Compound & Space group & Case & Method & Remark & Result & measured \\
\hline
intermetallic CoTi & #221 & lattice fixed to that of CoFe & PET-OMat-S (machine-learned potential) & - & Voigt–Reuss–Hill shear modulus 50.92 GPa; isotropic Young's modulus in the Voigt–Reuss–Hill (VRH) scheme 144.2 GPa; second-order elastic constant C11 314.2 GPa; second-order elastic constant C12 271.4 GPa; second-order elastic constant C44 89.71 GPa; Poisson's ratio νH in the Hill approximation 0.416 & unstrained CoTi (Pm-3m): shear modulus = 54 GPa, Young's modulus = 143 GPa, C11 = 203 GPa (rectangular parallelepiped resonance), C12 = 129 GPa (rectangular parallelepiped resonance), C44 = 68 GPa (rectangular parallelepiped resonance) \\
TiGeO₄ & #65 & lattice fixed to that of SnGeO₄ & DFT-PBEsol & - & computed electronic band gap 0.9 eV & - \\
intermetallic Cr₂CoGa & #225 & 1.5 GPa & RPBE & - & N(E) within ~0.2 eV of EF 1.184 states/eV per atom; mean Fermi speed 1.772 10⁵ m/s; electron spin polarization in an energy window around EF 63.29 %; maximum spin magnetic moment on a single atom 2.342 μB & - \\
scandium telluride ScTe & #225 & - & DFT (LDA) & without LO-TO splitting & highest phonon wavenumber at q = 0 (without LO–TO splitting) 218 1/cm & - \\
titanium niobium nitride TiNbN₂ & #123 & uniaxially strained by +1% along [001] & DFT-r2SCAN & - & N(E) within ~0.2 eV of EF 0.427 states/eV per atom; mean Fermi speed 8.464 10⁵ m/s & - \\
zinc-blende GaAs & F-43m & - & GFN1-xTB (tight binding) & without LO-TO splitting & highest phonon wavenumber at q = 0 (without LO–TO splitting) 213 1/cm & highest zone-centre phonon = 269 cm⁻¹ (far-infrared ellipsometry) \\
Pb2FeNbO6 & P4/mmm & -1.6% biaxial strain in the (001) plane & SCAN & - & net magnetic moment μ 0.5 μ_B/atom & - \\
intermetallic NiCo₂Al₂ & #156 & - & DFT (LDA) & doubtful & maximum spin magnetic moment on a single atom 0.739 μB & - \\